DFT results

In the lab, SnS2 (P-3m1) shows a bulk modulus of 27.9 GPa. Calculations on 2H-SnS2 (space group P-3m1) with GGA-PBEsol yield a bulk elastic modulus of 24 GPa.
Calculations on ReB$_4$ (space group P6$_3$/mmc) with vdW-DF-cx, Reuss's bound, as under hydrostatic pressure yield a bulk elastic modulus of 305 GPa.
Calculations on V$_6$O$_{13}$ (space group C2/m) with BLYP yield a bulk elastic modulus of 132 GPa.
Experimentally, NiO (Fm-3m) has a bulk modulus of 185 GPa (from the lattice parameter under pressure). With GGA-PBEsol, we obtain for rock-salt NiO a bulk elastic modulus of 223 GPa.
In the lab, LiN3 (C2/m) shows a bulk modulus of 19.1 GPa (equation of state). Calculations on LiN$_3$ (space group C2/m) with MS2, Reuss's bound, as under hydrostatic pressure yield a bulk elastic modulus of 29 GPa.
With r2SCAN meta-GGA, we obtain for monoclinic CsH$_2$PO$_4$ (space group P2$_1$/m) a bulk elastic modulus of 24 GPa.
As measured, GdFeO3 (Pnma) has a bulk modulus of 182 GPa (GdFeO3-type perovskite, isothermal, from high-pressure compression). Calculations on gadolinium orthoferrite perovskite with HSE06+D3 yield a bulk elastic modulus of 202 GPa.
Measurements on Fe4CeP12 (Im-3) find a bulk modulus of 162 GPa (filled skutterudite, high-pressure X-ray diffraction). With rVV10, we obtain for skutterudite Fe<sub>4</sub>CeP<sub>12</sub> a bulk elastic modulus of 144 GPa.
In the lab, FeSe2 (Pnnm) shows a bulk modulus of 114.1 GPa (marcasite-type orthorhombic, single crystal, 300 K, single-crystal X-ray microdiffraction in diamond anvil cell). With RPA, we obtain for marcasite-type FeSe2 (space group Pnnm) (on the r2SCAN structure) a bulk elastic modulus of 124 GPa.
Experiment gives LaAg (Pm-3m) a bulk modulus of 48.9 GPa (270 K, from measured elastic constants). Calculations on B2 LaAg with RPBE yield a bulk elastic modulus of 45 GPa.
Experiment gives Si (Fd-3m) a bulk modulus of 98.8 GPa (300 K). Calculations on Si with rVV10 yield a bulk elastic modulus of 86 GPa.
Calculations on CsCl-type TmCd (space group Pm-3m) with revPBE+D3 yield a bulk elastic modulus of 67 GPa.